First-principles data

1. FeNa2N2(011) surface (Ibam): DFT-PBEsol (remark: perhaps lowered by a distortion) surface formation energy 0.5 J/m^2
2. Y8MnFe4Sc2GaO24 (I41): DFT-HSE06 calculated VBM–CBM gap 2.7 eV
3. Co (Im-3m): DFT-r2SCAN mean atomic volume 11 Å³ per atom; vs experiment: Co (Fm-3m): volume 11.13 Å³/atom (diffraction)
4. Cu2SnO5 (P1): r2SCAN+rVV10 total magnetic moment per atom 0.1 μB per atom
5. PdFeGe2 (P21/m): DFT-r2SCAN volumetric mass density 8.59 g/cm^3, E_coh 4.30 eV atom⁻¹, total DOS at the Fermi energy 0.30 per eV per atom
6. Os2NiO6 (P42/mnm): r2SCAN+U shear modulus μ 84 GPa, elastic modulus (E) 223 GPa
7. Th3P4-type Ti3N4: DFT-r2SCAN volumetric mass density 5.18 g/cm^3, E_coh 6.22 eV atom⁻¹
8. WZnO3 (C2/m): r2SCAN+U energy above the lowest-energy combination of other phases 89 meV atom⁻¹
9. PaAg2Cs2Te4 (C222): r2SCAN+rVV10 bulk modulus K 21 GPa
10. SrCu2Sn2Bi4 (P4/mmm): DFT-r2SCAN total magnetic moment per atom 0.0 μB per atom
11. BeScON (Pca21): AFQMC on cohesion (with the RPA's size correction) auxiliary-field QMC cohesive energy E_coh 6.21 eV atom⁻¹, correlation share of E_coh 31 %
12. Co2CrVSi2 (P21/m), double counting: fixed, bands: r2scan, kelvin: 600: r2SCAN+DMFT at 600 K with a fixed double counting, paramagnetic DMFT-calculated electronic gap of the paramagnet 0.0 eV, maximum single-axis long-lived local moment of the paramagnetic phase from DMFT 1.07 μB